HSE06+D3(BJ) predicts that 4H-tin(IV) sulfide (at p = 1.5 GPa) has a computed band gap of 1.98 eV. As measured, SnS2 (4-layer polytype, P63mc) at ambient pressure has a band gap of 2.22 eV (optical absorption).
HSE06+D3(BJ) predicts that rhombohedral As4Te3 in R-3m (at p = 1.5 GPa) has a computed band gap of 0.00 eV.